Simulation summary

DFT-PBEsol gives rock-salt ZnTe (Fm-3m) a density of states within about 0.2 eV of the Fermi energy of 0.494 states/eV per atom, an average Fermi velocity of 6.615 10⁵ m/s, a G_VRH of 24.12 GPa, a Young's modulus (Voigt–Reuss–Hill average) of 64.33 GPa, an elastic stiffness constant C11 of 114.9 GPa and an elastic stiffness constant C12 of 39.17 GPa. As measured, ZnTe (F-43m) has a shear modulus of 23.4 GPa and a Young's modulus of 61.1 GPa. DFT (LDA) predicts that rhombohedral NiRuSi4 (R-3m) (pressure: 2 GPa) has a density of states within about 0.2 eV of the Fermi energy of 0.342 states/eV per atom. DFT (r2SCAN) predicts that rhombohedral CoAg (R-3m) has a density of states within about 0.2 eV of the Fermi energy of 0.524 states/eV per atom, an average Fermi velocity of 5.419 10⁵ m/s, a DOS spin polarization near EF of -53.37 % and a highest spin moment of any atom of 1.988 μ_B. DFT (r2SCAN) gives Heusler FeCo2Si a density of states within about 0.2 eV of the Fermi energy of 0.173 states/eV per atom, an average Fermi velocity of 9.162 10⁵ m/s, a DOS spin polarization near EF of 65.47 % and a highest spin moment of any atom of 3.088 μ_B. When it is measured, the ordered moment is 2.6 μB (L2_1 full Heusler, for Fe, 300 K, XMCD at L2). DFT-PBE predicts that tetragonal Al3PtCoRu (P4mm) has a density of states within about 0.2 eV of the Fermi energy of 0.327 states/eV per atom, a DOS spin polarization near EF of 6.98 % and a highest spin moment of any atom of 0.391 μ_B. DFT-PBE predicts that tetragonal Ru2LaP2 (I4/mmm) has a density of states within about 0.2 eV of the Fermi energy of 0.459 states/eV per atom. DFT (r2SCAN) predicts that orthorhombic ReVTa (Imma) (+2% [001] uniaxial strain, lateral dimensions fixed) has a density of states within about 0.2 eV of the Fermi energy of 0.804 states/eV per atom. rev-vdW-DF2 predicts that orthorhombic Cr2WTaP4 (Amm2) (pressure: 3 GPa) has a density of states within about 0.2 eV of the Fermi energy of 0.440 states/eV per atom. PBE+D3(BJ) predicts that hexagonal MoTiSe2Te2 (P-6m2) has a density of states within about 0.2 eV of the Fermi energy of 0.516 states/eV per atom. DFT-PBE gives HfZrPdAl (F-43m) a density of states within about 0.2 eV of the Fermi energy of 1.611 states/eV per atom and an average Fermi velocity of 2.165 10⁵ m/s. DFT (LDA) gives orthorhombic Ti5CN4 (Immm) (-2.4% [001] uniaxial strain, lateral dimensions fixed) a density of states within about 0.2 eV of the Fermi energy of 0.368 states/eV per atom. BLYP predicts that rock-salt scandium monosulfide has a density of states within about 0.2 eV of the Fermi energy of 0.606 states/eV per atom and an average Fermi velocity of 6.492 10⁵ m/s. DFT-PBEsol gives orthorhombic NiCoGeSi (Pmn2_1) (-3.6% biaxial (001) strain at constant perpendicular cell length) a density of states within about 0.2 eV of the Fermi energy of 0.361 states/eV per atom. DFT-PBEsol predicts that BaTaPO2 (P4/mmm) has a density of states within about 0.2 eV of the Fermi energy of 0.211 states/eV per atom. revTPSS predicts that trigonal ordered Ge1.5Si0.5C (P3m1) (pressure: 4 GPa) has a density of states within about 0.2 eV of the Fermi energy of 0.215 states/eV per atom. DFT-PBEsol gives ZrMoN2 (P4/mmm) a density of states within about 0.2 eV of the Fermi energy of 0.629 states/eV per atom and an average Fermi velocity of 5.071 10⁵ m/s.